DFT results

Task: estimate the r2SCAN meta-GGA result for the Ag-Cu-Ni-Al compound AgCu4NiAl2 (Pm, monoclinic).
Answer: mean density of states in a window of roughly ±0.2 eV centred on E_F 0.338 states/eV per atom

Task: estimate the PET-OMat-S (machine-learned potential) result for RhCo7 (Fm-3m) (+1.5% biaxial strain in the (001) plane).
Answer: V/N 11.5 A^3/atom

Q: What does DFT (PBEsol) give for Cu2Zn2F7 (C2/m)?
A: The calculated bandgap is 0.00 eV.

Task: estimate the BEEF-vdW result for C6H12Cl2HgN4O3 (P-1) (remark: doubtful: it includes the strain energy of another functional's geometry).
Answer: ΔH_f -0.40 eV/atom

Task: estimate the OFR2 result for the Cr-Al compound Cr2Al (P-3m1, trigonal) (spins parallel).
Answer: max. atomic spin moment m_s 0.000 μ_B
Measurements on Cr2Al (tetragonal MoSi2 type, I4/mmm) find an ordered moment of 1.06 μB (for Cr, 298 K, powder neutron diffraction).

Q: What does DFT (PBEsol) give for GeHf3Si5 (C2, monoclinic)?
A: The ΔH_f is -0.58 eV/atom.

Task: estimate the PBEsol+DMFT result for the Zr-Co-Pt-Al compound ZrCoPtAl (F-43m, cubic) (on the lattice of TiCoPtAl).
Answer: highest long-lived on-site d-electron moment in the paramagnetic (PM) phase 0.944 μ_B, max. instantaneous d moment 1.549 μ_B and m*/m_band 2.710

Task: estimate the r2SCAN meta-GGA result for VB3 (vanadium boride) (R-3m, rhombohedral).
Answer: mean density of states in a window of roughly ±0.2 eV centred on E_F 0.152 states/eV per atom

Task: estimate the r2SCAN meta-GGA result for orthorhombic Ba2In2O5 (+1% uniaxial strain along [010]).
Answer: effective mass of electrons 0.27 mₑ

Task: estimate the rev-vdW-DF2 result for Sn5Se6 (tin selenide) (R-3m, rhombohedral) (+1% biaxial strain in the (0001) plane).
Answer: mean density of states in a window of roughly ±0.4 eV centred on E_F 0.463 states/eV per atom, strain energy E_s 0.823 meV per atom and average in-plane normal stress (+ tensile, − compressive) 0.438 GPa

Task: estimate the r2SCAN-L result for InBi4Se7 (indium bismuth selenide) (P-3m1, trigonal) (-2% biaxial strain in the (0001) plane) (remark: doubtful: the average over energy may be far from the value at the Fermi level itself, and can even change the other way).
Answer: mean density of states in a window of roughly ±0.4 eV centred on E_F 0.228 states/eV per atom

Task: estimate the DFT (PBEsol) result for H6K2Si (Fm-3m, cubic).
Answer: V/N 12.3 A^3/atom